First-principles data

PBEsol+D3(BJ) gives InSbSe3 [R3m] an atomic volume of 24 A^3/atom.
DFT (PBE) gives the (100) facet of ScInO3 (scandium indium oxide) [C2/m] (17.3 Å thick film) a ⟨dNN⟩ of 2.081 Å, a film thickness measured between the outermost atomic centers of 15.91 Å and a shortest interatomic distance d_min of 2.001 Å.
hybrid DFT (HSE06) gives a Fe substitutional on Ti in rhombohedral barium titanium oxide [R3m] (substitution level 1/7) a calculated HOMO-LUMO energy gap ΔEHL of 2.714 eV and a largest on-site spin moment of 2.019 μ_B.
DFT (LDA) predicts that an isolated sheet of SnSSe [P3m1] (1 ML) has a directionally averaged hole effective mass (harmonic mean) of 0.334 m₀.
DFT (PBEsol) gives KCu3O2 [R-3m] an a of 6.146 Å and a c of 9.002 Å.
optB86b-vdW gives the (11-20) facet of TlAlPAs [P3m1] (10.3 Å thick film) (remark: doubtful: it includes the strain energy of another functional's geometry) an E_surf of 0.5 J m⁻².
DFT (PBEsol) gives the (100) facet of Cu3In2AlO6 (copper indium aluminum oxide) [C2/m] (14.1 Å thick film) an EA of 5.5 eV.
PET-OMat-S (machine-learned potential) gives ZrSn2GeSi2N8 [Pm] an atomic volume of 14 A^3/atom.
PET-OMAD-S (machine-learned potential) predicts that the (110) facet of B3 beryllium telluride (9.9 Å thick film) has an E_surf of 0.5 J m⁻².
RPBE gives the (010) facet of V-Pt-Ni compound VPtNi [Imm2] (9.1 Å thick film) a N(E) within ~0.2 eV of EF of 1.299 states/eV per atom.
DFT (r2SCAN) predicts that the (10-10) facet of WZ indium monophosphide (3.6 Å thick film) has a calculated Eg of 2.1 eV. Measurements on InP (P63mc) find a band gap of 1.42 eV (nanostructure, 300 K, photoluminescence).
CHGNet 0.3.0 (machine-learned potential) predicts that the (110) facet of Co-Al compound CoAl3 [P4/mmm] (9.7 Å thick film) has an E_surf of 0.9 J m⁻².
DFT (PBE) gives V2ZnAl [P4/mmm] an atomic volume of 14 A^3/atom.
DFT (PBEsol) gives the (11-20) facet of CdPbSSe [R3m] (6.1 Å thick film) an EA of 3.2 eV.
DFT (PBEsol) predicts that La substituting for Hf in HfO2 [P42/nmc] (under +0.5% of biaxial strain in the (001) plane, 1 in 8) has an a of 3.570 Å, a c of 5.262 Å, an average nearest-neighbor distance at the 4-coordinate dopant site of 2.368 Å and a per-atom volume change ΔV/V0 of 2.763 %.
DFT (LDA) gives BN [P-6m2] an atomic volume of 8 A^3/atom. Experiment gives BN (F-43m) a volume of 5.91 Å³/atom (diffraction).
DFT (PBE) predicts that a neutral Re-on-Li antisite in a sheet of Li2ReCl6 (lithium rhenium chloride) (supercell of 36 atoms) has an EA of 5.2 eV.
DFT (LDA) predicts that a neutral N interstitial in L12 AuCu3 [Pm-3m] (32-atom cell) has a N(E) within ~0.4 eV of EF of 0.316 states/eV per atom.
DFT (PBE) gives the (110) surface of zinc-blende CdS [F-43m] (12.4 Å film) a valence band maximum below the vacuum level of 6.0 eV. When CdS (phase not stated) is measured, the ionisation energy is 6.7 eV (single crystal, (110) face, 1x1 surface).
optB88-vdW predicts that In3Al2As4Sb [Cm] (remark: doubtful: the gap is so narrow that the bands may be inverted) has an electron band mass of 0.03 m₀.
DFT (PBE) gives ZrCuSiAs [P4/nmm] a N(E) within ~0.4 eV of EF of 0.200 states/eV per atom.
PBE+D3(BJ) gives Bi2Sb2SeTe5 [R3m] an a of 4.288 Å and a c of 59.38 Å.
optB86b-vdW predicts that a neutral vacant Nb site in L21 NbFe2Al (supercell of 32 atoms) (remark: doubtful: the moment doesn't fit the electron count, so bands are partly filled on this k-mesh) has a calculated HOMO-LUMO energy gap ΔEHL of 0.000 eV.
MACE-MPA-0 (machine-learned potential) gives Mg2SnPBr3 [P4/mmm] an atomic volume of 26 A^3/atom.